DFT results

| formula | symmetry | case | method | remark | result | measured |
|---|---|---|---|---|---|---|
| ZrAgAl | P-6m2 | +1.5% uniaxial strain along [0001] | BLYP | - | density of states within about 0.2 eV of the Fermi energy 0.724 states/eV per atom; average vF 3.373 10⁵ m/s; total energy per atom referenced to zero strain 0.921 meV/atom; stress along the uniaxial loading direction (positive for tension) 1.057 GPa | - |
| Ba4AgAs | P2/m | - | HISS | - | theoretical energy gap 0.00 eV | - |
| In3Al2PAs4 | R3m | - | GFN1-xTB (tight binding) | - | atomic volume 24.6 Å3/atom | - |
| MgHgTe2 | Pmn21 | - | rSCAN | - | formation energy -0.61 eV per atom | - |
| FeGa2 | Pmmm | - | PET-OMat-S (machine-learned potential) | - | Debye characteristic temperature from elastic data 392.1 K | - |
| TaNbC | Fmmm | - | PBEsol | without LO-TO splitting | highest-frequency Γ mode without LO–TO splitting 518 1/cm | - |
| ZrTa2NbSi2 | Cm | - | r2SCAN | - | D_calc 9.920 g/cm³; mean nearest-neighbour distance 2.636 angstrom; unit cell dimension a 8.792 angstrom; b lattice parameter 5.131 angstrom; lattice parameter c 6.265 angstrom; angle β between the conventional lattice vectors a and c 134.5 deg | - |
| Ga4Sn2TeS | I-4 | - | HSE06 | - | theoretical minimum direct energy gap 0.539 eV | - |
| La2Ir2Ni | Immm | +4.5% biaxial strain in the (001) plane, other dimensions held | PBEsol | without LO-TO splitting | highest-frequency Γ mode without LO–TO splitting 177 1/cm | - |
| SrZn3Al4 | P4/mmm | - | PBEsol | - | atomic volume 18.9 Å3/atom | - |
| RhCu2 | I4/mmm | - | r2SCAN | - | resistivity–mean free path product in the basal plane 5.989 10⁻¹⁶ Ω m²; c-axis resistivity scaling figure of merit (ρ0λ) 12.27 10⁻¹⁶ Ω m² | - |
| CdTe | - | +2% biaxial strain in the (110) plane | bond-order (force field) | - | atomic volume 34.9 Å3/atom | unstrained CdTe (F-43m): volume 34.01 Å³/atom (diffraction) |
| SrMg2N2 | P-3m1 | - | r2SCAN | without LO-TO splitting | highest-frequency Γ mode without LO–TO splitting 511 1/cm | - |
| Rb2CsTeH | P4/mmm | - | PBEsol | - | conduction-band effective mass 0.41 m_0 | - |
| AgHg2AlTe4 | I-42m | at 1.5 GPa | PET-OMat-S (machine-learned potential) | without LO-TO splitting | highest-frequency Γ mode without LO–TO splitting 298 1/cm | - |
| NbP2 | P6/mmm | - | PBEsol | - | density of states within about 0.2 eV of the Fermi energy 0.649 states/eV per atom; average vF 6.589 10⁵ m/s | - |
| Mg6HfO8 | Fm-3m | - | LDA+U | doubtful | directionally averaged hole effective mass (harmonic mean) 1.859 m_0 | - |
| CsYSSe | R3m | on the lattice of CsScSSe | HSE06 | - | theoretical minimum direct energy gap 3.252 eV | - |
| SrLu2Se4 | Fd-3m | - | HSEsol | - | theoretical minimum direct energy gap 3.217 eV | - |
| Ag2In2TeSe3 | C2 | - | r2SCAN | - | atomic volume 29.5 Å3/atom | - |
| BaFe2PAs | I4mm | +1.5% uniaxial strain along [100] | PBEsol | - | atomic volume 18.1 Å3/atom | - |
| Ti2SiC | P4/mmm | +1% uniaxial strain along [100] | PBEsol | - | theoretical energy gap 0.00 eV | - |
| delta-Pd2Al3 | P-3m1 | - | LDA | - | density of states within about 0.2 eV of the Fermi energy 0.225 states/eV per atom | - |
| B27 TiSi | - | -0.8% biaxial strain in the (100) plane | PET-MAD-S 1.6 (machine-learned potential) | without LO-TO splitting | highest-frequency Γ mode without LO–TO splitting 457 1/cm | - |